Calculated properties

When magnesium telluride [#181] is calculated with PBE+D3, the volume is 30 Å³ per atom. In experiments on MgTe (P63mc), the volume is 32.42 Å³/atom (diffraction). When Ge3Si5C4 [Pm] is calculated with DFT (r2SCAN), the volume is 14 Å³ per atom. When diamond cubic elemental silicon [#227] is calculated with GFN1-xTB (tight binding), the volume is 22 Å³ per atom. In the lab, Si (Fd-3m) shows a volume of 20.02 Å³/atom (298 K, diffraction). When AgNiAsCl [#160] (under 20 GPa) is calculated with PET-OMAD-S (machine-learned potential), the volume is 14 Å³ per atom. We ran PET-OMat-S (machine-learned potential) on Pb4SnSe5 [#139] (ε_biax = +3% in the (001) plane) and found that its volume is 31 Å³ per atom. We ran rev-vdW-DF2 on 1T-TiTe2 [P-3m1] (-1.6% biaxial strain in the (0001) plane) and found that its volume is 26 Å³ per atom. In the lab, unstrained TiTe2 (P-3m1) shows a volume of 26.76 Å³/atom (diffraction). We ran DFT (PBE) on AlIn3PAs3 [Pm] (at 3 GPa) and found that its volume is 26 Å³ per atom. When MnFe2Si [Fm-3m] is calculated with DFT (PBEsol), the volume is 11 Å³ per atom. Experimentally, MnFe2Si (Fm-3m) has a volume of 10.92 Å³/atom (diffraction). When ordered Zr0.25Ti0.75O2 [#12] (ε_biax = +2% in the (001) plane) is calculated with GFN1-xTB (tight binding), the volume is 10 Å³ per atom. When layered lithium nickel dioxide (ε_biax = +1.2% in the (0001) plane) is calculated with SevenNet-0 (machine-learned potential), the volume is 9 Å³ per atom. We ran DFT-LDA on InGa5P5Sb [#156] and found that its volume is 22 Å³ per atom. We ran DFT (r2SCAN) on LaTiO2Se [P4/mmm] and found that its volume is 16 Å³ per atom. We ran DFT (r2SCAN) on ScCN [C2/m] and found that its volume is 12 Å³ per atom. When Ti2CdPb [#47] (ε_biax = +1.5% in the (001) plane) is calculated with r2SCAN+rVV10, the volume is 20 Å³ per atom. We ran DFT (PBE) on WIrO6 [P4/mmm] (+0.5% biaxial strain in the (100) plane) and found that its volume is 14 Å³ per atom. When monoclinic aluminum orthoniobate [#12] is calculated with CHGNet 0.3.0 (machine-learned potential), the volume is 12 Å³ per atom. We ran r2SCAN+rVV10 on hexagonal GST147 [#164] and found that its volume is 32 Å³ per atom. We ran Tersoff (force field) on zinc-blende gallium mononitride and found that its volume is 11 Å³ per atom. As measured, GaN (P63mc) has a volume of 11.52 Å³/atom (diffraction). We ran MACE-MPA-0 (machine-learned potential) on α-Ga4GeO8 (ε_biax = +2% in the (010) plane) and found that its volume is 12 Å³ per atom. When unstrained Ga4GeO8 (C2/m) is measured, the volume is 10.84 Å³/atom (diffraction). We ran DFT (r2SCAN) on Ta3W3C5 [#8] and found that its volume is 11 Å³ per atom. We ran DFT (PBE) on SbPO5 [#9] and found that its volume is 18 Å³ per atom. As measured, SbPO5 (C2/c) has a volume of 12.35 Å³/atom (diffraction). When CoPtNi2Si4 [Pm] (-1% biaxial strain in the (001) plane) is calculated with GFN1-xTB (tight binding) (remark: doubtful: it relaxed to a cell whose proportions differ from the given one's by over 8%), the volume is 14 Å³ per atom. When Al2NP [#187] is calculated with PBE+D3(BJ), the volume is 19 Å³ per atom. We ran rev-vdW-DF2 on alpha-mercury(I) molybdate [#15] (+2.4% axial strain in the [001] direction) and found that its volume is 17 Å³ per atom.